Simulation summary

TiNb2Pb3O9 (space group P-3m1, trigonal), same cell size and shape as Ba3Nb2TiO9 by MACE-MPA-0 (machine-learned potential) -> bulk modulus 139 GPa
Rb2MnFeC6N6 (space group Fm-3m), +1% uniaxial strain along [111] by DFT-r2SCAN -> volume 16 Å3/atom
TaI3Br (space group C2/m) by M06-SX -> computed energy band gap 1.3 eV
Pd5Ni5Nb2 (space group Pmmm, orthorhombic) by DFT-PBEsol -> density of states within about 0.4 eV of the Fermi energy 0.828 states/eV per atom
TaZrK2N6 (space group Fm-3m, cubic) by MACE-MPA-0 (machine-learned potential) -> bulk modulus 95 GPa
Fe4Ir3Ni (space group I4/mmm) by SevenNet-l3i5 (machine-learned potential) (remark: not the ground state; doubtful: it relaxed to a cell whose proportions differ from the given one's by over 8%) -> modulus of rigidity (Hill average) 48.12 GPa, VRH-averaged elastic modulus E 130.8 GPa, elastic stiffness constant C11 228.8 GPa, elastic stiffness constant C12 95.04 GPa, elastic stiffness constant C13 147.9 GPa, elastic stiffness constant C33 157.0 GPa
Li2ReCl6 (space group P-31m), on the lattice of Li2ReBr6 by DFT (LDA) -> max. atomic spin moment m_s 1.720 Bohr magnetons, modulus of rigidity (Hill average) 4.22 GPa, VRH-averaged elastic modulus E 9.14 GPa, elastic stiffness constant C11 28.09 GPa, elastic stiffness constant C12 4.44 GPa, elastic stiffness constant C13 -1.79 GPa
Fe2RuSr3O9 (space group P-3m1, trigonal), under biaxial strain of -1% in the (11-20) plane by DFT-HSE06 -> max. atomic spin moment m_s 3.939 Bohr magnetons
MgCs2Si (space group Cmcm, orthorhombic) by MACE-MPA-0 (machine-learned potential) -> formation energy 0.1 eV/atom
CdHf2Mo (space group P4/mmm) by DFT-PBEsol -> θ_D from elastic constants 254.3 K
Zr4MgN5 (space group Immm, orthorhombic) by DFT-r2SCAN -> a-axis length 3.228 Å, lattice constant b 4.534 Å, lattice parameter c 16.09 Å, ρ 6.476 g cm⁻³, mean NN distance 2.264 Å, shortest Mg–neighbor distance in the first coordination shell 2.267 Å
NiCo3Fe3 (space group I4mm, tetragonal), under biaxial strain of -2.4% in the (110) plane by DFT-HSE06 -> net magnetization 2.2 μB per atom
MgCdHg2Se4 (space group R3m) by DFT-PBEsol -> bulk modulus 50 GPa
ordered PdGe0.5Si0.5 (space group P2_1, monoclinic) by DFT-HSE06 -> density of states within about 0.2 eV of the Fermi energy 0.199 states/eV per atom
As8SeS5Te6 (space group Pm, monoclinic) by vdW-DF-cx -> m_e* 0.19 m0
NiTa7 (space group I4/mmm, tetragonal), at a pressure of 4.5 GPa by DFT-PBEsol -> density of states within about 0.2 eV of the Fermi energy 0.718 states/eV per atom
MnZrO3 (space group R3c) by DFT-HSE06 -> computed direct gap E_g,dir 4.615 eV, max. atomic spin moment m_s 4.528 Bohr magnetons
TlY3 (space group Pm-3m, cubic), under biaxial strain of -1.5% in the (111) plane by DFT (LDA) -> volume 26 Å3/atom
Ni2Li (space group Fd-3m, cubic) by SevenNet-0 (machine-learned potential) -> formation energy 0.0 eV/atom
Mn2AlB2 MAB phase (space group Cmmm), +1.2% biaxial strain in the (100) plane by SevenNet-0 (machine-learned potential) -> volume 9 Å3/atom [experiment: unstrained Mn2AlB2 (Cmmm): volume 9.35 Å³/atom (diffraction)]
Sc2OsPd (space group P4/mmm) by DFT-r2SCAN -> formation energy -0.8 eV/atom
half-Heusler NiDySb by WC -> net magnetization 1.6 μB per atom
Ti2CrPt9 (space group P4/mmm), -2% biaxial strain in the (110) plane by DFT-r2SCAN -> net magnetization 0.3 μB per atom
Al2CuAu6 (space group C2/m, monoclinic), +3.6% biaxial strain in (001), no Poisson relaxation by DFT-PBEsol -> density of states within about 0.2 eV of the Fermi energy 0.301 states/eV per atom, E(ε) − E(0) 33.19 meV per atom, average in-plane stress (tensile positive) 8.482 GPa